Computed values

| Formula | Symmetry | Theory | ΔE_f [eV per atom] | experiment |
|---|---|---|---|---|
| tetragonal Ti₃WAl₂ | No. 123 | r²SCAN | -0.32 | - |
| monoclinic Y₂Au₂Zn₃ | No. 12 | r²SCAN | -0.63 | - |
| orthorhombic Ta₆W₅Cr | No. 71 | r²SCAN | -0.06 | - |
| Ag2Te3Se4 | C2/c | r2SCAN+rVV10 | 0.03 | - |
| orthorhombic FeCoP₂ | No. 31 | r²SCAN | -0.48 | - |
| monoclinic Sr₈Ag₂In | No. 12 | r²SCAN | -0.15 | - |
| tetragonal NbMo₇ | No. 123 | r²SCAN | -0.05 | - |
| tetragonal Pd₈Au | No. 139 | r²SCAN | -0.02 | - |
| Co5PdSe8 | F-43m | r²SCAN | -0.33 | - |
| SnGe5Te7 | Cmc21 | r2SCAN+rVV10 | -0.05 | - |
| orthorhombic Ba₂Sc₂O₅ | No. 55 | r²SCAN | -3.42 | - |
| monoclinic AgCrTe₄ | No. 10 | r2SCAN+rVV10 | -0.19 | - |
| monoclinic C₁₄H₂₂ | No. 14 | r2SCAN+rVV10 | -0.13 | - |
| monoclinic Ba₄IrAuI₂ | No. 10 | r2SCAN+rVV10 | -1.07 | - |
| tetragonal Zr₃Pd₁₂Al | No. 123 | r²SCAN | -0.81 | - |
| orthorhombic C₂H₂Cl₄ | No. 19 | r2SCAN+rVV10 | -0.33 | - |
| TiPd2Au2 | C2/m | r²SCAN | -0.47 | - |
| hexagonal YbIr₆Si₄ | No. 187 | r²SCAN | -0.86 | - |
| monoclinic RhV₃S₈ | No. 5 | r2SCAN+rVV10 | -0.91 | - |
| hexagonal La₆CuAs₂ | No. 189 | r2SCAN+rVV10 | -0.80 | - |
| tetragonal Ba₂Pt₄AgIn₃ | No. 115 | r²SCAN | -0.68 | - |
| monoclinic C₅H₄O₃ | No. 14 | r2SCAN+rVV10 | -0.46 | formation enthalpy = -502.4 kJ/mol (298.15 K, static-bomb combustion calorimetry) |
| cubic Sc₆Sn₂O | No. 225 | r²SCAN | -1.12 | - |
| orthorhombic Y₃PtGe₂ | No. 62 | r²SCAN | -1.09 | - |
| monoclinic PtCuSb₄ | No. 14 | r²SCAN | -0.19 | - |
| tetragonal Li₂AgVS₄ | No. 111 | r2SCAN+rVV10 | -0.97 | - |
| rhombohedral ScAlCr₂O₆ | No. 146 | r2SCAN+U | -2.98 | - |
| tetragonal Ca₂Pt₄Si₃As | No. 115 | r²SCAN | -0.94 | - |
| rhombohedral magnesium telluride | No. 166 | r2SCAN+rVV10 | -0.96 | MgTe (phase not stated): formation enthalpy = -209.3 kJ/mol, or -1.085 eV/atom (298.15 K) |
| Ti4MnCo | P4/mmm | r²SCAN | -0.13 | - |
| tetragonal TiNi₂In₅ | No. 139 | r²SCAN | -0.12 | - |
| trigonal NaGaSiF₆ | No. 149 | r²SCAN | -2.96 | - |